Computed values

HSE06 run on Ca2BeAsP (Cmc21) finished: calculated energy band gap = 0.26 eV
r²SCAN run on PbInNbS2 (Amm2) finished: calculated energy band gap = 0.00 eV
HSE06 run on ZnTe (R3m) finished: calculated energy band gap = 2.25 eV; vs experiment: ZnTe (F-43m): band gap = 2.39 eV (2 K)
r²SCAN run on Ba2SrIn3 (P-3m1) finished: calculated energy band gap = 0.00 eV
HSE06 run on ordered Mg0.75Zn0.25Te (I-42m) finished: calculated energy band gap = 3.00 eV
r²SCAN run on SrPdH2 (P4/mmm) finished: calculated energy band gap = 0.00 eV
r²SCAN+rVV10 run on Bi2Cu2HgS5 (R3m) finished: calculated energy band gap = 0.26 eV
DD-r²SCANH with spin-orbit coupling run on Sr2BiTaO6 (C2/m) finished: calculated energy band gap = 3.41 eV
HSE06 run on SrAg4Bi2 (R-3m) finished: calculated energy band gap = 0.00 eV
HSE06 run on SrU2O7 (R-3m) finished: calculated energy band gap = 3.24 eV
HSE06 run on PtO2 (platinum dioxide) (C2/m) finished: calculated energy band gap = 2.54 eV; vs experiment: PtO2 (P-3m1): band gap = 1.3 eV (film, optical)
PBEsol run on K2TlAlTe4 (I-42m) finished: calculated energy band gap = 0.58 eV
r²SCAN+rVV10 run on Ca(OH)Br (C2/m) finished: calculated energy band gap = 5.26 eV
HSE06 run on TiAs2O7 (titanium pyroarsenate) (C2/c) finished: calculated energy band gap = 4.58 eV
r²SCAN run on LaCu4AuP2 (P4/mmm) finished: calculated energy band gap = 0.00 eV
HSE06 run on Sr(PF6)F (P21/c) finished: calculated energy band gap = 9.14 eV
r²SCAN run on ScZrTc4 (P63mc) finished: calculated energy band gap = 0.00 eV
r²SCAN run on NaNbMoO6 (R3) finished: calculated energy band gap = 2.69 eV
r²SCAN+rVV10 run on K8Li6Be6GeF30 (P3) finished: calculated energy band gap = 6.98 eV
DD-r²SCANH run on SiB3N3H4 (Cm) finished: calculated energy band gap = 7.48 eV
LDA run on Rb2AgPdCl5 (P4/mmm) finished: calculated energy band gap = 0.07 eV
r²SCAN run on YCuAl3 (I4mm) finished: calculated energy band gap = 0.00 eV
vdW-DF-cx run on NaBaTeCl (P4/nmm) finished: calculated energy band gap = 2.76 eV
HSE06 run on RbLiCl2 (Cmcm) finished: calculated energy band gap = 6.56 eV
r²SCAN run on MgF2 (P42/nmc) finished: calculated energy band gap = 7.80 eV; vs experiment: MgF2 (P42/mnm): band gap = 12.4 eV (reflectance)
an optimally tuned hybrid with spin-orbit coupling run on KNa(IO3)2 (R3) finished: calculated energy band gap = 5.09 eV
HSE06 run on BaTiO3 (BTO) (Cmc21) finished: calculated energy band gap = 3.70 eV; vs experiment: BaTiO3 (P4mm): band gap = 3.55 eV (polycrystal, optical band gap)
r²SCAN run on LiCuO2 (C2/m) finished: calculated energy band gap = 0.74 eV
PBE run on Hf2SbN2 (I4/mmm) finished: calculated energy band gap = 0.00 eV
r²SCAN run on Ca4Ga3Si5 (Pmm2) finished: calculated energy band gap = 0.00 eV
HSE06 run on BaCdTi2O6 (Pmc21) finished: calculated energy band gap = 4.13 eV
r²SCAN run on BaMgGe4 (P6/mmm) finished: calculated energy band gap = 0.00 eV